Simulation summary

4H-ZnS in P6_3mc, biaxially strained by +0.5% in the (0001) plane; HSE06@PBE; theoretical band gap 3.58 eV; vs observed: unstrained ZnS (4H, P63mc): band gap 3.85 eV
cubic TiH2; PBEsol; density of states within about 0.2 eV of the Fermi energy 0.563 states/eV per atom; average electron speed at the Fermi level 1.952 10⁵ m/s
LaBiAl2O6 in P4/mmm, on the lattice of LaYAl2O6; LAK; m_e* 0.46 m₀
ordered WVSe3.5Te0.5 in P3m1; PBE+D3(BJ); mean atomic volume 20.0 Å³/atom
orthorhombic TiNiSi in Pnma, +3% equibiaxial strain in (001), other strain components zero; PBEsol; theoretical band gap 0.00 eV
Hf3ZrC3O in Pmmm; rSCAN; theoretical band gap 0.00 eV
CuGaS2 in P3m1; HSEsol; theoretical band gap 0.00 eV; vs observed: CuGaS2 (I-42d): band gap 2.35 eV (powder, 295 K, diffuse reflectance)
Nb in Im-3m; PBEsol; mean atomic volume 17.7 Å³/atom; vs observed: volume 18.07 Å³/atom (diffraction)
HfNiGe in F-43m, +2% equibiaxial strain in (001), other strain components zero; PBE; theoretical band gap 0.45 eV
TiPtSiGe in Pmn21, +3% uniaxial strain along [100]; r²SCAN; largest Ge–ligand distance in the first coordination shell 2.719 angstrom; mean strain normal to the load axis -0.969 %
WGeSi in Cm, uniaxial strain ∥ [001]: +1.6%, transverse dimensions constant; PBEsol; density of states within about 0.4 eV of the Fermi energy 0.209 states/eV per atom; strain energy E_s 4.678 meV/atom; applied uniaxial stress (σ > 0 for tension) 6.523 GPa
PtNi3 in C2/m, +0.5% uniaxial strain along [001]; PBE; cell parameter a 8.953 angstrom; b-axis lattice constant 5.157 angstrom; lattice parameter c 4.490 angstrom; density ρ 12.59 g/cc; mean nearest-neighbour distance 2.536 angstrom; shortest Ni nearest-neighbour distance 2.527 angstrom
MnFe4Ni11 in Cm; MEAM (force field); Voigt–Reuss–Hill shear modulus 80.09 GPa; Young's modulus (Voigt–Reuss–Hill average) 208.9 GPa; ν_VRH 0.304; aggregate compressional wave velocity V_P 5.801 km s⁻¹; polycrystalline transverse sound velocity 3.076 km s⁻¹; Debye temperature from elastic wave velocities 455.7 K
LiAgCl2 in R-3m, uniaxial strain ∥ [0001]: -1%; r2SCAN+rVV10; harmonic average of the effective mass of holes over crystal directions 1.037 m₀; strain energy E_s 0.249 meV/atom; applied uniaxial stress (σ > 0 for tension) -0.388 GPa
diamond-cubic Ge in Fd-3m; LDA; empirical Vickers hardness estimate 7.224 GPa; aggregate compressional wave velocity V_P 5.005 km s⁻¹; polycrystalline transverse sound velocity 3.012 km s⁻¹; Debye temperature from elastic wave velocities 349.4 K; vs observed: microindentation hardness 800 kgf/mm² (single crystal), longitudinal speed of sound 5.18 km/s (293 K), transverse speed of sound 3.18 km/s (298 K, quasi-isotropic), Debye temperature 360 K (3-layer polytype, calorimetric, fitted where Cm = half of 3R)
hexagonal Na3P in P63/mmc; HSE06@PBE; theoretical minimum direct band gap 1.153 eV
ScNbS4 in P-6m2; PBE+D3(BJ) (remark: without LO-TO splitting); highest Γ-point phonon frequency 373 1/cm
zinc-blende GaP in F-43m, -3% biaxial strain in the (001) plane; HSE06@PBE; theoretical minimum direct band gap 2.643 eV; vs observed: unstrained GaP (F-43m): smallest direct gap 2.77 eV (E0 transition)
CuSe in F-43m; r²SCAN; elastic modulus C44 18.29 GPa; ν_VRH 0.429; aggregate compressional wave velocity V_P 3.970 km s⁻¹; polycrystalline transverse sound velocity 1.402 km s⁻¹; Debye temperature from elastic wave velocities 174.1 K
Sr2ScTaO6 in C2/c, +0.5% biaxial strain in the (001) plane; PBEsol (remark: without LO-TO splitting); highest Γ-point phonon frequency 821 1/cm
FeCoPd in P3m1, uniaxial strain ∥ [0001]: +2%; PBEsol; mean strain normal to the load axis -0.737 %
zabuyelite (Li2CO3) in C2/c, +0.8% biaxial strain in the (001) plane; HSE06@PBE; theoretical band gap 7.20 eV; vs observed: unstrained Li2CO3 (C2/c): optical gap 7.5 eV (roughly, between 7.1 and 7.6 eV by the onset's assumed shape, at 295 K, by reflection electron energy loss spectroscopy)
ScVSi in Pnma; PBE; maximum local spin moment 0.000 Bohr magnetons
ordered In0.75Ga0.25Se0.75S0.25 in P3m1; r2SCAN+D3(BJ); theoretical minimum direct band gap 0.939 eV
Co2Ag3Cu11 in P3m1; MACE-MPA-0 (machine-learned potential); bulk modulus K 122 GPa
Ag3Cu9Sn4 in Pm; SevenNet-l3i5 (machine-learned potential); bulk modulus K 98 GPa
cubic SrF2 in Fm-3m; HSE06+SOC; theoretical band gap 8.79 eV
Zr4Nb2CN5 in Pm, biaxially strained by -2% in the (100) plane; PBEsol; density of states within about 0.4 eV of the Fermi energy 0.331 states/eV per atom; strain energy E_s 15.74 meV/atom; half-trace of the in-plane stress tensor (compression negative) -10.95 GPa
α-Ti in P63/mmc; r²SCAN; elastic modulus C33 196.8 GPa; elastic modulus C44 51.64 GPa; vs observed: C33 180.7 GPa (single crystal), C44 46 GPa (hexagonal, single crystal)
BaCa2Ti3O9 in Cmmm, biaxially strained by +0.5% in the (100) plane; PBEsol; mean atomic volume 11.9 Å³/atom
V3O4 in Fd-3m, +2.4% biaxial strain in the (001) plane, other dimensions held; MACE-MPA-0 (machine-learned potential); strain energy E_s 12.83 meV/atom; half-trace of the in-plane stress tensor (compression negative) 7.181 GPa
ordered BaZr0.5Ti0.5O3 in P4/mmm, under an applied pressure of 16 GPa; PBEsol; mean atomic volume 12.5 Å³/atom